First-principles data

| compound | experiment | functional | remark | highest-frequency Γ mode without LO–TO splitting [1/cm] |
|---|---|---|---|---|
| hexagonal diamond Si | highest zone-centre phonon 516 cm⁻¹ (4-layer polytype, powder, Raman at room temperature) | MACE-MPA-0 (machine-learned potential) | without LO-TO splitting | 420 |